{"formula": "TiNF", "sg": "Imma, No. 74", "xc": "HSE06", "formation energy [eV per atom]": -2.25}
{"formula": "Li2IrF", "sg": "R-3m", "xc": "r2SCAN", "formation energy [eV per atom]": -1.54}
{"formula": "SrICl", "sg": "Pnma, No. 62", "xc": "r2SCAN", "formation energy [eV per atom]": -2.42}
{"formula": "Rb2BeSiO4", "sg": "Cmc21, No. 36", "xc": "r2SCAN", "formation energy [eV per atom]": -2.63}
{"formula": "TlInSe2", "sg": "P63/mmc, No. 194", "xc": "r2SCAN+rVV10", "formation energy [eV per atom]": -0.65}
{"formula": "CaZnH4", "sg": "I-42m, No. 121", "xc": "r2SCAN+rVV10", "formation energy [eV per atom]": -0.35}
{"formula": "Li2BeF4", "sg": "Pnma, No. 62", "xc": "r2SCAN+rVV10", "formation energy [eV per atom]": -3.31, "measured": "Li2BeF4 (R-3): formation enthalpy = -2273 kJ/mol, or -3.365 eV/atom (298 K, Kubaschewski's thermochemical tables)"}
{"formula": "Bi6UO12", "sg": "R-3, No. 148", "xc": "r2SCAN", "formation energy [eV per atom]": -1.74}
{"formula": "Th3Tl5", "sg": "Cmcm, No. 63", "xc": "r2SCAN+rVV10", "formation energy [eV per atom]": -0.28}
{"formula": "LiCuC4O4", "sg": "I-4, No. 82", "xc": "r2SCAN", "formation energy [eV per atom]": -0.72}
{"formula": "KPb2SbTe4", "sg": "P63/mmc, No. 194", "xc": "r2SCAN+rVV10", "formation energy [eV per atom]": -0.55}
{"formula": "Cd(SCN)2", "sg": "P21/c", "xc": "r2SCAN", "formation energy [eV per atom]": 0.07, "measured": "Cd(SCN)2 (phase not stated): formation enthalpy = 12.43 kcal/mol (298 K)"}
{"formula": "BaTiS3", "sg": "Cmc21, No. 36", "xc": "r2SCAN", "formation energy [eV per atom]": -1.95}
{"formula": "WC-type HfS", "sg": "P-6m2", "xc": "r2SCAN", "formation energy [eV per atom]": -1.71}
{"formula": "orthorhombic Ca3AsN", "xc": "r2SCAN", "formation energy [eV per atom]": -1.30}
{"formula": "MoBeSi", "sg": "P4/nmm, No. 129", "xc": "r2SCAN", "formation energy [eV per atom]": 0.18}
{"formula": "AgHg2Pt3Se6", "sg": "P-3m1", "xc": "r2SCAN", "formation energy [eV per atom]": -0.34}
{"formula": "NaCaSbTe3", "sg": "Imm2", "xc": "r2SCAN", "formation energy [eV per atom]": -0.96}
{"formula": "pyrite-type PdSb2", "xc": "r2SCAN", "formation energy [eV per atom]": -0.34}
{"formula": "PrRuGe", "sg": "P4/nmm, No. 129", "xc": "r2SCAN", "formation energy [eV per atom]": -0.71}
{"formula": "Li3Tl2", "sg": "I4/mmm, No. 139", "xc": "r2SCAN", "formation energy [eV per atom]": -0.26}
{"formula": "Ca2LaSbO6", "sg": "Pc, No. 7", "xc": "r2SCAN", "formation energy [eV per atom]": -2.92}
{"formula": "Cs3AlCl6", "sg": "Fm-3m, No. 225", "xc": "HSE06", "formation energy [eV per atom]": -1.96}
{"formula": "LiFeSi", "sg": "P21/m", "xc": "r2SCAN", "formation energy [eV per atom]": -0.13}
{"formula": "ScMgB2N", "sg": "R3m, No. 160", "xc": "r2SCAN", "formation energy [eV per atom]": -0.90}
{"formula": "GaSeBr", "sg": "Pmn21, No. 31", "xc": "HSE06+D3", "formation energy [eV per atom]": -0.82}
{"formula": "Na2SiO3", "sg": "Cmc21, No. 36", "xc": "r2SCAN+rVV10", "formation energy [eV per atom]": -2.58, "measured": "formation enthalpy = -372.2 kcal/mol (298 K)"}
{"formula": "Rb2(NO2)Br", "sg": "Cm, No. 8", "xc": "r2SCAN+rVV10", "formation energy [eV per atom]": -1.32}
{"formula": "Zr2SiTe2", "sg": "R-3m, No. 166", "xc": "r2SCAN+rVV10", "formation energy [eV per atom]": -0.94}
{"formula": "TbCo2B2", "sg": "I4/mmm", "xc": "r2SCAN", "formation energy [eV per atom]": -0.53}
{"formula": "RbLiTlAsO4", "sg": "Cmc21, No. 36", "xc": "r2SCAN+rVV10", "formation energy [eV per atom]": -1.72}
{"formula": "MgPt2ZnSn2", "sg": "P-4m2, No. 115", "xc": "r2SCAN+rVV10", "formation energy [eV per atom]": -0.60}